Calculated properties

When PtNi2Al (space group I-4m2, tetragonal) is calculated with DFT (r2SCAN), the atomic volume is 12 Å³/atom.

When η-AuSn4 (space group Ccce, orthorhombic) (-1.6% (010) biaxial strain) is calculated with DFT (r2SCAN), the atomic volume is 25 Å³/atom. When unstrained AuSn4 (Aea2) is measured, the volume is 24.84 Å³/atom (diffraction).

When CaZnTa2N2O4 (space group I-42m, tetragonal) is calculated with MACE-MPA-0+D3(BJ) (machine-learned potential), the atomic volume is 12 Å³/atom.

When SrNiGe3 (space group I4mm, tetragonal) is calculated with DFT (r2SCAN), the atomic volume is 19 Å³/atom.

We ran SevenNet-l3i5 (machine-learned potential) on TlNbO4 (space group P2/c) and found that its atomic volume is 13 Å³/atom.

When B2 AuMg is calculated with MACE-MPA-0 (machine-learned potential), the atomic volume is 18 Å³/atom. Experiment gives it a volume of 17.48 Å³/atom (diffraction).

When zinc aluminum selenide (space group P-42m, tetragonal) is calculated with LDA+U, the atomic volume is 23 Å³/atom. When ZnAl2Se4 (I-4) is measured, the volume is 23.58 Å³/atom (diffraction).

When ScSbO4 (space group Cmmm, orthorhombic) is calculated with DFT (PBEsol), the atomic volume is 12 Å³/atom.